Compound & Space group & System & Theory & Cell volume per atom [Å³/atom] & measured \\
\hline
magnesium gallium hafnium oxide (MgGa$_{2}$HfO$_{6}$) & R3 & -2.4% uniaxial deformation along [11$\bar{2}$0] & GGA-PBEsol & 10 & - \\
technetium silver fluoride (TcAgF$_{6}$) & R$\bar{3}$ & - & WC & 14 & - \\
radium platinum bromide (RaPtBr$_{6}$) & R$\bar{3}$m & - & GGA-PBEsol & 30 & - \\
IrPS & P2$_{1}$3 & - & r²SCAN & 15 & - \\
barium tungsten oxide (Ba$_{2}$WO$_{5}$) & C2/c & - & MACE-MPA-0 (machine-learned potential) & 17 & - \\
ordered Mg$_{0.5}$Zn$_{0.5}$O & P$\bar{3}$m1 & -0.5% uniaxial deformation along [0001] & LDA & 9 & - \\
ordered Cd$_{0.2}$Hg$_{0.6}$Zn$_{0.2}$S & R3m & 0.5 GPa & r²SCAN & 24 & - \\
ordered Mg$_{0.25}$Cd$_{0.75}$S$_{0.75}$Se$_{0.25}$ & P3m1 & - & HSE03 & 26 & - \\
Ba2HfZrO6 & P4/mmm & - & PET-OMat-S (machine-learned potential) & 15 & - \\
HfVAl$_{2}$ intermetallic & I4/mmm & - & HSE & 16 & - \\
Mg3ZnS2Te2 & Pmm2 & - & r²SCAN & 27 & - \\
stannite Cu2HgSiTe4 & I-42m & - & PET-OMAD-S (machine-learned potential) & 28 & - \\
tantalum zirconium carbide (TaZrC) & P3m1 & - & GGA-PBEsol & 15 & - \\
HfCu2In & Fm-3m & - & r²SCAN & 16 & - \\
silver mercury tin sulfide (Ag$_{2}$HgSnS$_{4}$) & I$\bar{4}$2m & - & GGA-PBEsol & 24 & - \\
heazlewoodite (trinickel disulphide) & - & - & GGA-PBEsol & 13 & volume 13.50 Å³/atom (diffraction) \\